| Crystal | Symmetry | System | Theory | Result | experiment |
|---|---|---|---|---|---|
| MgZnNI | R3m | at p = 8 GPa | PBE+D3 | volume 15.6 Å³/atom | - |
| ordered InAs0.8Sb0.2 | Cm | - | revTPSS | calculated band gap 0.00 eV | - |
| rutile VO2 | P42/mnm | - | DFT (PBEsol) | magnetic moment 0.33 μB/atom | - |
| fcc nickel | - | face-centered cubic starting structure | DFT (r2SCAN) | volume 10.5 Å³/atom | volume 10.94 Å³/atom (293 K, diffraction) |
| SnGe2SiO8 | C2/m | under biaxial strain of +1.5% in the (001) plane | rigid-ion Morse (force field) | energy relative to the unstrained cell 6.428 meV/atom; mean in-plane stress, positive in tension 6.931 GPa | - |
| monoclinic RDP | P2_1/c | - | DFT (r2SCAN) | volume 13.3 Å³/atom | volume 13.69 Å³/atom (diffraction) |
| ordered Si0.5Sn0.5 | Pmma | under biaxial strain of +0.75% in the (001) plane | PET-MAD-S 1.6 (machine-learned potential) | energy relative to the unstrained cell 0.897 meV/atom; mean in-plane stress, positive in tension 0.703 GPa | - |
| W3MoO12 | R-3 | -1% biaxial strain in the (11-20) plane | DFT (PBE) | energy relative to the unstrained cell 1.848 meV/atom; mean in-plane stress, positive in tension -1.192 GPa | - |
| ordered AlP0.75As0.25 | Pm | - | DFT (r2SCAN) | density 2.719 g/cm³; mean distance to the nearest neighbour 2.378 Å; lattice constant a 6.403 Å; lattice constant b 3.898 Å; lattice constant c 6.748 Å; β of the conventional cell 90.00 ° | - |
| ordered Ge0.25Si0.75O2 | C2/m | under biaxial strain of +0.8% in the (001) plane | DFT (PBEsol) | longest distance from Ge to its first shell of neighbours 1.904 Å; strain normal to the (001) plane -0.780 % | - |
| SnMoS4 | P-6m2 | - | HSE06@PBE | calculated band gap 0.47 eV | - |
| ordered WSe0.5Te1.5 | Pm | uniaxially strained by -1.5% along [010] | r²SCAN+D3(BJ) | longest distance from Se to its first shell of neighbours 2.712 Å; mean transverse strain 0.485 % | - |
| barium metaantimonate | P-31m | under biaxial strain of +1.6% in the (0001) plane | DFT (PBEsol) | lattice constant a 5.433 Å; lattice constant c 5.687 Å; density 5.447 g/cm³; mean distance to the nearest neighbour 2.102 Å; shortest distance from O to its first shell of neighbours 2.026 Å; longest distance from O to its first shell of neighbours 2.026 Å | unstrained BaSb2O6 (PbSb2O6 type, P-31m): a = 5.3, c = 5.75 Å |
| Sc2InGa2N5 | R3m | - | DFT (PBEsol) | volume 10.8 Å³/atom | - |
| ordered SnS0.75Se1.25 | Cm | under biaxial strain of -4.5% in the (010) plane, other dimensions fixed | PBEsol+D3 | calculated band gap 0.15 eV | - |
| eta-AuSn4 | Ccce | - | LDA+SOC | calculated band gap 0.00 eV | - |
| 2H-LiNbS2 | - | - | PET-MAD-S 1.6 (machine-learned potential) | volume 15.9 Å³/atom | volume 15.49 Å³/atom (diffraction) |
| TiIrPd2Si4 | Pm | under biaxial strain of -2% in the (001) plane | DFT (PBEsol) | volume 13.9 Å³/atom | - |
| Pb2NbTiO6 | P4/mmm | under biaxial strain of +3.6% in the (110) plane, other dimensions fixed | DFT (PBEsol) | energy relative to the unstrained cell 39.95 meV/atom; mean in-plane stress, positive in tension 12.94 GPa | - |
| Bi2RuFeO6 | R3 | - | MACE-MPA-0 (machine-learned potential) | shear modulus (Hill average) 39.77 GPa; Young's modulus (Hill average) 105.5 GPa; elastic constant C11 170.0 GPa; elastic constant C12 99.00 GPa; elastic constant C13 68.89 GPa; elastic constant C33 122.6 GPa | - |
| Na3LiO2 | Pn-3m | - | DFT (PBEsol) | formation energy -1.31 eV/atom | - |
| FeNiP | Pm | under biaxial strain of -2% in the (010) plane | DFT (PBE) | magnetic moment 0.36 μB/atom | - |
| Ba2SI2 | Ibam | -1.5% uniaxial strain along [010] | PET-MAD-S 1.6 (machine-learned potential) | volume 44.2 Å³/atom | - |
| In4GaAl3N8 | Cm | +1% biaxial strain in the (001) plane, other dimensions held | DFT (PBE) | hole mass (harmonic mean over directions) 0.365 m_e; energy relative to the unstrained cell 2.656 meV/atom; mean in-plane stress, positive in tension 3.310 GPa | - |
| ordered Ga1.5Al0.5O3 | R3 | - | PBE+D3(BJ) | electron effective mass 0.26 m_e | - |
| tetragonal barium titanium oxide | P4mm | uniaxially strained by -2% along [100] | GW (G0W0@PBE) | calculated smallest direct gap 3.939 eV | unstrained BaTiO3 (P4mm): smallest direct gap 3.05 eV (298 K, optical absorption) |
| Ba2GaSbS6 | Fm-3m | - | PET-OMat-S (machine-learned potential) | formation energy -0.90 eV/atom | - |
| Y2SiGeO7 | Cm | uniaxially strained by -3% along [010] | DFT (r2SCAN) | energy relative to the unstrained cell 3.775 meV/atom; uniaxial stress, positive in tension -2.727 GPa | - |
| B1 sodium bromide | - | - | GLLB-SC | electron effective mass 0.37 m_e | - |
| MgCdZn6O8 | Cm | under biaxial strain of +1% in the (001) plane, other dimensions fixed | DFT (PBEsol) | hole mass (harmonic mean over directions) 0.444 m_e; energy relative to the unstrained cell 2.180 meV/atom; mean in-plane stress, positive in tension 2.800 GPa | - |
| Pb2NbSnO6 | Pmm2 | - | DFT (PBE) | volume 16.4 Å³/atom | - |
| Ba4AlSn3 | Pmm2 | under biaxial strain of +3.6% in the (001) plane | revTPSS | density of states within about 0.2 eV of the Fermi level 0.553 states/eV per atom | - |